formula  method  result  lab value
ilmenite-type zinc metastannate  M05-2X  calculated bandgap 7.05 eV  band gap 3.7 eV (powder, optical absorption)
3R-tungsten disulfide  DFT (LDA)  cell volume per atom 16.9 Å³/atom  volume 17.74 Å³/atom (diffraction)